{"formula": "lithium superoxide", "sg": "Pa-3", "case": "P = 5 GPa", "xc": "PET-MAD-S 1.6 (machine-learned potential)", "average volume per atom [A^3/atom]": 8.5, "measured": "LiO2 (Fm-3m) at ambient pressure: volume 8.59 Å³/atom (diffraction)"}
{"formula": "GaSe", "sg": "Pnnm", "xc": "rev-vdW-DF2", "average volume per atom [A^3/atom]": 23.4, "measured": "GaSe (P63/mmc): volume 24.24 Å³/atom (diffraction)"}